Calculated properties

When V4Co7Ge6 (space group Im-3m, No. 229) is calculated with MACE-MPA-0 (machine-learned potential), the B_0 is 170 GPa.
In the lab, MgB2 (P6/mmm) shows a bulk modulus of 142.5 GPa (ceramic, resonant ultrasound spectroscopy). When AlB2-type MgB2 (space group P6/mmm) is calculated with r2SCAN meta-GGA, the B_0 is 155 GPa.
We ran SevenNet-0 (machine-learned potential) on ordered MnZr0.5Ti0.5O3 (space group R3, No. 146) and found that its B_0 is 140 GPa.
When SbTaO4 (space group Pmn21) is calculated with DFT (PBEsol), the B_0 is 72 GPa.
We ran PBE+D3(BJ) on LiAsBr4 (space group C2/m) and found that its B_0 is 17 GPa.
In experiments on unstrained GaSb (zincblende, F-43m), the bulk modulus is 56 GPa. When GaSb (space group F-43m) (on the lattice of InSb) is calculated with DFT (PBEsol), the B_0 is 19 GPa.
As measured, PbZr0.5Ti0.5O3 (alloy) has a bulk modulus of 76 GPa (ceramic, sample possibly porous). We ran DFT (PBE) on ordered PbZr0.5Ti0.5O3 (space group P4/mmm, No. 123) (initially P4/mmm) and found that its B_0 is 164 GPa.
We ran DFT (PBEsol) on C15 ScAl2 (space group Fd-3m) and found that its B_0 is 93 GPa.
In the lab, InP (F-43m) shows a bulk modulus of 71 GPa (from measured elastic constants). When InP (space group P-6m2) is calculated with DFT (PBE), the B_0 is 63 GPa.
We ran MACE-MPA-0 (machine-learned potential) on Cr2MnB2 (space group P4/mbm) (remark: not the ground state) and found that its B_0 is 266 GPa.
We ran PET-MAD-S 1.6 (machine-learned potential) on Rb4PCl (space group P-6m2, No. 187) and found that its B_0 is 13 GPa.
We ran DFT (PBEsol) on TiMoRu2 (space group P4/mmm, No. 123) and found that its B_0 is 267 GPa.
We ran PET-OMat-S (machine-learned potential) on MgZrAgTl (space group F-43m, No. 216) and found that its B_0 is 74 GPa.
We ran MACE-MPA-0 (machine-learned potential) on ordered W0.5Mo0.5N (space group Pmm2, No. 25) and found that its B_0 is 439 GPa.
When NiZnSn2 (space group P-3m1, No. 164) is calculated with r2SCAN meta-GGA, the B_0 is 85 GPa.
We ran optB88-vdW on Ba2TiO4 (space group I4/mmm) and found that its B_0 is 106 GPa.
Experimentally, Ir (Fm-3m) has a bulk modulus of 355 GPa (fcc). When Ir is calculated with DFT (PBE), the B_0 is 351 GPa.
We ran PET-OMat-S (machine-learned potential) on NiAg (space group P-6m2, No. 187) and found that its B_0 is 129 GPa.
When WRuIr2O8 (space group Pmmm, No. 47) is calculated with SevenNet-l3i5 (machine-learned potential), the B_0 is 236 GPa.
We ran SevenNet-l3i5 (machine-learned potential) on LiAlSi (space group P4/nmm, No. 129) and found that its B_0 is 35 GPa.
We ran PET-OMat-S (machine-learned potential) on Co3PtSi4 (space group R3) and found that its B_0 is 206 GPa.
In experiments on ZrGeO4 (I41/a), the bulk modulus is 238 GPa (high-pressure angle-dispersive powder X-ray diffraction). We ran DFT (PBE) on ZrGeO4 (space group Cmmm) and found that its B_0 is 198 GPa.
We ran DFT (PBEsol) on Cd2SnS3 (space group P-3m1, No. 164) and found that its B_0 is 76 GPa.
We ran DFT (PBEsol) on CdZnGa4O8 (space group F-43m) (on the lattice of CdZnIn4O8) and found that its B_0 is 62 GPa.